First-principles data

1. W<sub>3</sub>MoCrN<sub>5</sub> [#156], +0.5% uniaxial strain parallel to [0001]: PBEsol atomic volume 9.7 Å³ per atom
2. Y<sub>4</sub>Sc<sub>3</sub>InN<sub>8</sub> [#10]: PBEsol atomic volume 12.9 Å³ per atom
3. NaBH8O7 [P-1], +2% biaxial strain in the (001) plane: MACE-MPA-0+D3(BJ) (machine-learned potential) atomic volume 8.8 Å³ per atom [expt.: unstrained NaBH8O7 (P-1): volume = 8.69 Å³/atom (diffraction)]
4. CdCoAl<sub>4</sub> [#51]: MACE-MPA-0 (machine-learned potential) atomic volume 16.5 Å³ per atom
5. B<sub>13</sub>Ge<sub>2</sub> [#166]: PBE atomic volume 9.4 Å³ per atom
6. La<sub>2</sub>IrIn<sub>8</sub> [#123], +1.2% isotropic strain within the (001) plane: PBEsol atomic volume 24.7 Å³ per atom [expt.: unstrained La2IrIn8 (P4/mmm): volume = 24.79 Å³/atom (293 K, diffraction)]
7. TiSi3Ge4 [P-43m]: revTPSS atomic volume 22.6 Å³ per atom
8. ordered In<sub>0.5</sub>Ga<sub>0.5</sub>N [#160], +2.25% isotropic strain within the (0001) plane: PBEsol atomic volume 13.8 Å³ per atom
9. Ta3Zr2N5 [R-3m]: MACE-MPA-0 (machine-learned potential) atomic volume 11.4 Å³ per atom
10. ordered Ga<sub>0.75</sub>Al<sub>0.25</sub>N [#6]: PBE atomic volume 11.5 Å³ per atom
11. Ca2H3AsO6 [P-62m]: r²SCAN+D3(BJ)-ATM atomic volume 10.7 Å³ per atom
12. BaB<sub>6</sub> [#221]: PET-OMat-S (machine-learned potential) atomic volume 11.2 Å³ per atom [expt.: volume = 11.11 Å³/atom (diffraction)]
13. MgLa2TiO6 [P21/c], at 3 GPa: CHGNet 0.3.0 (machine-learned potential) atomic volume 12.3 Å³ per atom [expt.: MgLa2TiO6 (P21/c) at ambient pressure: volume = 12.10 Å³/atom (diffraction)]
14. InFe<sub>3</sub>O<sub>6</sub> [#146], +1.5% isotropic strain within the (0001) plane: PBEsol atomic volume 10.7 Å³ per atom
15. Ag<sub>2</sub>AlBZrO<sub>6</sub> [#160]: PBE atomic volume 13.4 Å³ per atom
16. Mo2Cu [P-3m1]: EAM (force field) atomic volume 16.0 Å³ per atom
17. hexagonal Li3Sb [P63/mmc], at 1.5 GPa: MACE-MPA-0 (machine-learned potential) atomic volume 18.8 Å³ per atom [expt.: Li3Sb (P63/mmc) at ambient pressure: volume = 19.88 Å³/atom (diffraction)]
18. GeSi<sub>5</sub> [#156], +2% uniaxial strain parallel to [0001]: Tersoff (force field) atomic volume 20.7 Å³ per atom
19. CaZn<sub>2</sub>AsBi [#156]: PET-OMAD-S (machine-learned potential) atomic volume 23.4 Å³ per atom
20. ordered AlSe<sub>0.5</sub>S<sub>0.5</sub> [#160], pressurized to 4.5 GPa: PBE+D3(BJ) atomic volume 20.7 Å³ per atom
21. MoW<sub>2</sub>O<sub>9</sub> [#65]: PBE atomic volume 15.3 Å³ per atom
22. Mg<sub>2</sub>SiGeO<sub>6</sub> [#146], +1% isotropic strain within the (0001) plane: rigid-ion Morse (force field) atomic volume 9.7 Å³ per atom
23. PbGeNAs [P3m1]: LDA atomic volume 18.1 Å³ per atom
24. Co<sub>3</sub>Pt<sub>2</sub>Pd [#123], -0.8% uniaxial strain parallel to [110]: PBEsol atomic volume 12.8 Å³ per atom